First-principles data

Compound, Symmetry, Case, observed, Functional, Remark, V/N [A^3/atom]
BeZnSTe, No. 160, uniaxial strain ∥ [0001]: +0.8%, -, GGA-PBEsol, -, 21.0
Cu-Ga compound Cu3Ga, No. 139, -, -, MACE-MPA-0 (machine-learned potential), -, 12.7
MgMn3SeSTe2, Pm, -, -, MACE-MPA-0 (machine-learned potential), not the ground state, 28.6
Ni2In-type CaH2, P63/mmc, started as P63/mmc, "CaH2 (Pnma): volume = 12.25 Å³/atom (150 K, diffraction)", SCAN+rVV10, -, 11.0
Ti2TaSn, Cmcm, -, -, rev-vdW-DF2, -, 18.2
Ba2ZrGeO6, No. 225, -, -, HSE, -, 13.1
barium mercury sulfide BaHgS2, No. 166, -, "BaHgS2 (Pmc21): volume = 27.86 Å³/atom (296 K, diffraction)", r²SCAN, -, 39.0
BiPO4, No. 88, -, BiPO4 (P21/m): volume = 13.44 Å³/atom (diffraction), DFT-LDA, -, 11.3
Sr-Pt-Ag compound SrPt3Ag2, No. 191, -, -, OFR2, -, 19.2
La2PdCuGe2, P-6m2, +1.6% uniaxial strain along [1-100], -, r2SCAN+SOC, -, 22.8
LuScAs2O8, No. 119, -, -, r2SCAN+SOC, -, 12.1
Pd, -, (110)-plane biaxial strain: +0.8%, unstrained Pd (Fm-3m): volume = 14.75 Å³/atom (diffraction), GGA-PBEsol, -, 14.7